First-principles data

With PBE0, we obtain for C<sub>5</sub>Si (P3m1, #156) (+0.75% biaxial strain in the (0001) plane) a calculated bandgap of 3.02 eV.
Calculations on a sheet of tin(II) selenide (SnSe) (on the lattice of GeSe) with PBE yield a calculated bandgap of 0.94 eV.
Calculations on TiHfSrBaO<sub>6</sub> (P4<sub>2</sub>/mmc, #131) with PBEsol yield a calculated bandgap of 2.42 eV.
With rVV10, we obtain for Pb<sub>2</sub>Ge<sub>2</sub>Se<sub>3</sub>Te<sub>3</sub> (Cm, #8) (+1.5% biaxial strain in the (001) plane) a calculated bandgap of 0.00 eV.
With B3LYP, we obtain for SnHf<sub>2</sub>O<sub>6</sub> (P-3m1, #164) a calculated bandgap of 4.41 eV.
Calculations on HZO (HfZrO<sub>4</sub>) (R-3m, #166) with HSE06@PBE yield a calculated bandgap of 5.45 eV.
With PBEsol, we obtain for Ga3AlAs3Sb (P3m1) (-2.4% biaxial strain in the (10-10) plane) a calculated bandgap of 0.00 eV.
Calculations on AlGaLi<sub>2</sub>O<sub>4</sub> (Pc, #7) with HSE06@PBE yield a calculated bandgap of 5.86 eV.
With WC, we obtain for Sr2RuTaO6 (P4/mmm) a calculated bandgap of 0.00 eV.
Calculations on Si<sub>3</sub>P<sub>4</sub> (P6<sub>3</sub>/m, #176) (at 1 GPa) with r2SCAN yield a calculated bandgap of 0.16 eV.
Calculations on AlInCs<sub>2</sub>H<sub>6</sub> (Fm-3m, #225) with PBE yield a calculated bandgap of 0.42 eV.
With AM05, we obtain for SnHfPb<sub>2</sub>O<sub>6</sub> (Pmm2, #25) a calculated bandgap of 2.38 eV.
With GFN1-xTB (tight binding), we obtain for α-silicon nitride (-1% biaxial strain in the (0001) plane) a calculated bandgap of 4.96 eV. When unstrained Si3N4 (P31c) is measured, the optical gap is 5.6 eV (powder, diffuse reflectance edge).
Calculations on NbTaO<sub>5</sub> (Cm, #8) (+4.5% shear strain between [100] and [010]) with PBE0@PBE yield a calculated bandgap of 4.75 eV.
Calculations on AlB<sub>3</sub>N<sub>4</sub> (P-6m2, #187) (at 6 GPa) with r2SCAN+D3(BJ) yield a calculated bandgap of 2.39 eV.
Calculations on lanthanum aluminum oxide (LaAlO<sub>3</sub>) (P3m1, #156) with PW91 yield a calculated bandgap of 2.62 eV. As measured, LaAlO3 (perovskite, R-3c) has a band gap of 5.6 eV.
Calculations on rhombohedral barium titanium oxide (R3m, #160) (-1.6% biaxial strain in the (10-10) plane) with HSE06 yield a calculated bandgap of 3.55 eV. When BaTiO3 (P4mm) is measured, the band gap is 3.3 eV (n-type).
Calculations on CsNaGeCl<sub>6</sub> (F-43m, #216) with HSE06@PBE yield a calculated bandgap of 2.80 eV.
With optB86b-vdW, we obtain for rutile-type ZrO2 (P42/mnm) a calculated bandgap of 3.67 eV. When ZrO2 (phase not stated) is measured, the band gap is 5.8 eV (gate oxide).
With PBEsol+U, we obtain for V<sub>3</sub>IrO<sub>6</sub> (R3m, #160) a calculated bandgap of 0.00 eV.
Calculations on zinc-blende ZnSe (F-43m) with AM05 yield a calculated bandgap of 1.27 eV. In the lab, ZnSe (F-43m) shows a band gap of 2.7 eV (bulk).
Calculations on Al<sub>3</sub>ScN<sub>4</sub> (Pm-3m, #221) with GW (G₀W₀@PBE) yield a calculated bandgap of 3.59 eV.
With HSE06, we obtain for AlCsSiO<sub>4</sub> (Pna2<sub>1</sub>, #33) (+2.4% shear strain between [010] and [001]) a calculated bandgap of 6.44 eV.
Calculations on AgNi<sub>2</sub>Mn<sub>3</sub>P<sub>3</sub> (Amm2, #38) (+0.8% biaxial strain in the (001) plane) with LDA yield a calculated bandgap of 0.00 eV.
With PBE0@PBE, we obtain for YAlSe3 (R32) (-3% biaxial strain in the (0001) plane, other dimensions held) a calculated bandgap of 2.68 eV.
Calculations on TiPbO<sub>2</sub>Te (I4mm, #107) (at 10 GPa) with PBE yield a calculated bandgap of 0.00 eV.
With PBEsol, we obtain for Hf3NbO8 (Amm2) (-1% uniaxial strain along [010]) a calculated bandgap of 0.00 eV.
With HSEsol, we obtain for a sheet of ZrMoSe2Te2 (on the lattice of ZrVSe2Te2) a calculated bandgap of 0.00 eV.
With HSE06@PBE, we obtain for TaK<sub>2</sub>SbO<sub>6</sub> (Fm-3m, #225) a calculated bandgap of 4.62 eV.
Calculations on AlGa<sub>2</sub>InAs<sub>4</sub> (P-4m2, #115) with HSE06@PBE yield a calculated bandgap of 1.17 eV.
Calculations on Pb5SnSe6 (P2/m) (+1.6% biaxial strain in the (010) plane) with PBE (remark: doubtful: the gap is so narrow that the bands may be crossed or inverted) yield a calculated bandgap of 0.10 eV.
Calculations on Ti<sub>2</sub>ZrBa<sub>3</sub>O<sub>9</sub> (Cmm2, #35) with PBEsol yield a calculated bandgap of 2.16 eV.